Calculated properties

Formula  Symmetry  Case  Method  Remark  Result  measured
MgZnO2  R3m  ε_biax = +2.4% in the (0001) plane, all other strains zero  DFT-PBEsol  without LO-TO splitting  top zone-centre optical mode 511 cm^-1  -
PrCoP2  Cmce  -  DFT-PBE  4f levels left out  calculated band gap on the k-point mesh, which may exceed the true gap (0 if below 0.1 eV) 0.00 eV  -
cubic BaTiO3  Pm-3m  at 1.5 GPa  DFT-PBEsol  doubtful  harmonic mean of the directional hole effective masses 1.094 m0  -
CoNi3Ge2Si2  P4mm  -0.8% [001] uniaxial strain  SCAN  -  N(E) within ~0.2 eV of E_F 0.195 states/eV per atom  -
Mn3Si  Pm-3m  -  PET-OMat-S (machine-learned potential)  -  formation energy -0.31 eV atom⁻¹  Mn3Si (Fm-3m): formation enthalpy -137 kJ/mol, or -0.356 eV/atom (298 K)
Ru7Ni  Im-3m  -  GFN1-xTB (tight binding)  -  cell volume per atom 14.7 Å³ per atom  -
Ga4TeSe2S  P3m1  -0.5% [11-20] uniaxial strain  SevenNet-l3i5+D3(BJ) (machine-learned potential)  -  cell volume per atom 25.4 Å³ per atom  -
CuGaSTe  R3m  +2% [0001] uniaxial strain, lateral dimensions fixed  PET-MAD-S 1.6 (machine-learned potential)  -  softest optical mode frequency at q = 0 (negative if unstable) 55.69 cm^-1  -
Pt8GeSi7  Pm  sheared by +4.5% between the [100] and [001] axes  DFT-PBEsol  -  mean nearest-neighbour distance 2.419 Å; minimum first-shell distance around Ge 2.447 Å; distance from germanium to the furthest atom in its first coordination sphere 2.902 Å  -
AuSn8Sb  C222  at 4 gigapascals  MACE-MPA-0 (machine-learned potential)  -  cell volume per atom 26.1 Å³ per atom  -
L12 LaPb3  -  ε_biax = +2% in the (001) plane, all other strains zero  DFT (LDA)  doubtful  mean Fermi velocity ⟨v_F⟩ 5.091 10⁵ m/s  -
GaIn3O6  R3  lattice parameters set to ScIn3O6 values  DFT-PBEsol  -  mean nearest-neighbour distance 2.083 Å; average Ga-site bond length (6 nearest neighbors) 2.061 Å  -
SnSiO4  Pc  -2% biaxial strain in the (001) plane  DFT (LDA)  -  cell volume per atom 14.7 Å³ per atom  -
germanium disulfide  Ibam  biaxial ε_∥ = -1.2%, (001) plane  HSE06+D3(BJ)  -  calculated E_g^dir 3.179 eV  -
zinc-blende ZnSe  -  -  DFT-PBEsol  -  calculated E_g 1.23 eV  band gap 2.82 eV
NbC  P63/mmc  -  DFT-PBEsol  -  calculated E_g 0.00 eV  NbC (Fm-3m): band gap 0 eV (a metal, no gap)
Mo3CrN4  C2/m  -  AM05  -  net spin moment 0.00 μ_B/atom  -
PdNiGe2  Pmc21  -  SevenNet-l3i5 (machine-learned potential)  -  cell volume per atom 15.1 Å³ per atom  -
Fe2Co3Ni  Cm  biaxial ε_∥ = +1.5%, (100) plane  DFT-PBE  -  distance from nickel to the furthest atom in its first coordination sphere 2.869 Å; (100) out-of-plane strain -1.298 %  -
iron selenide  -  2D sheet, uniaxial strain of -1% parallel to the shortest primitive vector  DFT-PBE  doubtful  mean nearest-neighbour distance 2.307 Å; vertical distance between the top and bottom atoms 2.806 Å; minimum first-shell distance around Se 2.307 Å; distance from selenium to the furthest atom in its first coordination sphere 2.315 Å; transverse in-plane strain ε_trans 0.414 %  -
TiReS2Te2  P-6m2  at 1 gigapascals  rev-vdW-DF2  -  a 3.406 Å; c-axis lattice parameter 12.83 Å; D_calc 7.128 g cm⁻³; mean nearest-neighbour distance 2.584 Å; average Ti-site bond length (6 nearest neighbors) 2.743 Å  -
VPtTe4  P2/m  -  r2SCAN+rVV10  -  net spin moment 0.30 μ_B/atom  -
TaNbAsP  Imm2  -1.6% biaxial strain in the (100) plane  PET-MAD-S 1.6 (machine-learned potential)  -  cell volume per atom 16.4 Å³ per atom  -
MgZnAl4O8  F-43m  -  MACE-MPA-0+D3(BJ) (machine-learned potential)  -  v_L (polycrystal) 9.156 km/s; polycrystalline transverse sound velocity 5.006 km/s; Debye temperature Θ_D from the average sound velocity 783.5 K  -